Calculated properties

Within r²SCAN+rVV10, AlGaSe3 (space group Cc) is found to have a heat of formation of -0.84 eV/atom.

titanium trihydride (space group Fm-3m) was studied in DFT (r2SCAN), where its heat of formation equals -0.18 eV/atom.

sodium magnesium trifluoride (space group I4/mcm) was studied in DFT (r2SCAN), where its heat of formation equals -3.49 eV/atom. Measurements on NaMgF3 (Pnma) find a formation enthalpy of -1716 kJ/mol (298 K).

ScYB4C4 (space group P4/m) was studied in DFT (r2SCAN), where its heat of formation equals -0.47 eV/atom.

Ac2GeTe7 (space group Cmm2) was studied in r²SCAN+D4, where its heat of formation equals -0.96 eV/atom.

Zr2Ge (space group I4/mcm) was studied in DFT (r2SCAN), where its heat of formation equals -0.81 eV/atom.

Within DFT (r2SCAN), Ca2CSb (space group I4/mmm) is found to have a heat of formation of -0.83 eV/atom.

Within DFT (r2SCAN), BaTeO3 (space group R3m) is found to have a heat of formation of -1.99 eV/atom.

Within r²SCAN+rVV10, SnTlF3 (space group Cc) is found to have a heat of formation of -2.26 eV/atom.

Within r²SCAN+rVV10, PtHgS2 (space group C2/m) is found to have a heat of formation of -0.34 eV/atom.

Within r²SCAN+rVV10, bismuth selenide chloride (space group Pnma) is found to have a heat of formation of -0.77 eV/atom.

Within DFT (r2SCAN), delta-titanium(II) hydride (space group Fm-3m) is found to have a heat of formation of -0.54 eV/atom. In the lab, it shows a formation enthalpy of -144 kJ/mol (cubic, 298 K).

TiSnO4 (space group P21212) was studied in DFT (r2SCAN), where its heat of formation equals -2.55 eV/atom.

cubic perovskite PdSrH3 was studied in DFT (r2SCAN), where its heat of formation equals -0.58 eV/atom.

NaCs2S (space group P4/nmm) was studied in DFT (r2SCAN), where its heat of formation equals -0.90 eV/atom.

CuPdMgSi (space group F-43m) was studied in DFT (r2SCAN), where its heat of formation equals -0.33 eV/atom.

Within DFT (r2SCAN), SnCaCs2O4 (space group P2/c) is found to have a heat of formation of -2.00 eV/atom.

Within r²SCAN+rVV10, SrBaNI (space group R-3m) is found to have a heat of formation of -1.32 eV/atom.

rock-salt manganese monoselenide was studied in DFT (r2SCAN), where its heat of formation equals -0.90 eV/atom. In the lab, it shows a formation enthalpy of -177.9 kJ/mol (α, 298.15 K, evaluated from high-temperature and solubility data).

Within DFT (r2SCAN), barium chloride iodide (space group P4/nmm) is found to have a heat of formation of -2.56 eV/atom.

SrI2 (space group Fm-3m) was studied in r²SCAN+rVV10, where its heat of formation equals -1.89 eV/atom. In experiments on SrI2 (Pbca), the formation enthalpy is -135.5 kcal/mol (298 K).

TbH4 (space group I4/mmm) was studied in DFT (r2SCAN), where its heat of formation equals -0.20 eV/atom.

Within DFT (r2SCAN), K2Sn2O3 (space group Pmmn) is found to have a heat of formation of -1.59 eV/atom.

Within r²SCAN+rVV10, Sn2Sb2Te5 (space group R-3m) is found to have a heat of formation of -0.19 eV/atom.

MnLi2F4 (space group I4/mmm) was studied in r²SCAN+U, where its heat of formation equals -3.00 eV/atom.

SnIn3Sr (space group I4mm) was studied in DFT (PBEsol), where its heat of formation equals -0.28 eV/atom.

NiPtCuAl (space group P4/nmm) was studied in DFT (r2SCAN), where its heat of formation equals -0.55 eV/atom.

Within DFT (PBEsol), BaCaPt (space group Pnma) is found to have a heat of formation of -0.65 eV/atom.

Within DFT (r2SCAN), Pb2Cs2Si3O9 (space group R3) is found to have a heat of formation of -2.39 eV/atom.

InScRb2O4 (space group I-4) was studied in DFT (r2SCAN), where its heat of formation equals -2.29 eV/atom.

Within DFT (r2SCAN), Li6Cu8Al15 (space group P-3m1) is found to have a heat of formation of -0.20 eV/atom.

Within DFT (r2SCAN), Re2Hf (space group P63/mmc) is found to have a heat of formation of -0.44 eV/atom.